First-principles data

Calculations on the (1 0 0) facet of HfTaCr4 (F-43m, #216) (outermost layer Hf, subsurface 2 Cr) with r2SCAN meta-GGA yield a workfunction of 3.43 eV.

Calculations on the (1 0 0) facet of Ca4ScZn5 (P4/mmm, #123) (outermost layer 5 Zn, subsurface Ca4Sc) with r2SCAN meta-GGA yield a workfunction of 3.87 eV.

Calculations on the (0 3 1) facet of Y3Mg2RhIr2In (Amm2, #38) (outermost layer Mg, subsurface 2 Y) with r2SCAN meta-GGA yield a workfunction of 2.98 eV.

Calculations on the (110) surface of Ca6In2O (Fm-3m) (ending in Ca2In2O over 2 Ca) with r2SCAN meta-GGA yield a workfunction of 2.97 eV.

Calculations on the (001) surface of Ba3GaO (Pnma) (ending in 2 Ba over Ba) with r²SCAN+rVV10 yield a workfunction of 2.17 eV.

With r2SCAN meta-GGA, we obtain for the (0 1 0) facet of MgZr3PdPt2In2 (Amm2, #38) (outermost layer Zr, subsurface Pt) a workfunction of 4.06 eV.

With r2SCAN meta-GGA, we obtain for the (10-11) facet of Ca3RuO6 (R-3, #148) (outermost layer O, subsurface Ca) a workfunction of 4.59 eV.

Calculations on the (1 1 1) facet of YMgNi4 (F-43m, #216) (outermost layer half a layer of Mg, subsurface 3 Ni) with r2SCAN meta-GGA yield a workfunction of 3.70 eV.

Calculations on the (1 1 0) facet of C15 CaPt2 (Fd-3m, #227) (outermost layer CaPt, subsurface Pt) with r2SCAN meta-GGA yield a workfunction of 3.11 eV.

In experiments on PdSe2 (puckered pentagonal layered, Pbca), the work function is 4.88 eV (film, 20 layers, Kelvin probe force microscopy). With r2SCAN meta-GGA, we obtain for the (100) surface of PdSe2 (C2/c) (ending in Se over Pd) a workfunction of 5.67 eV.

With r2SCAN meta-GGA, we obtain for the (1 0 1) facet of ErRh2Si2 (I4/mmm, #139) (outermost layer half a layer of Er, subsurface Rh) a workfunction of 3.62 eV.

Calculations on the (1 0 0) facet of C15 YIr2 (outermost layer Y, subsurface 2 Ir) with r2SCAN meta-GGA yield a workfunction of 3.17 eV.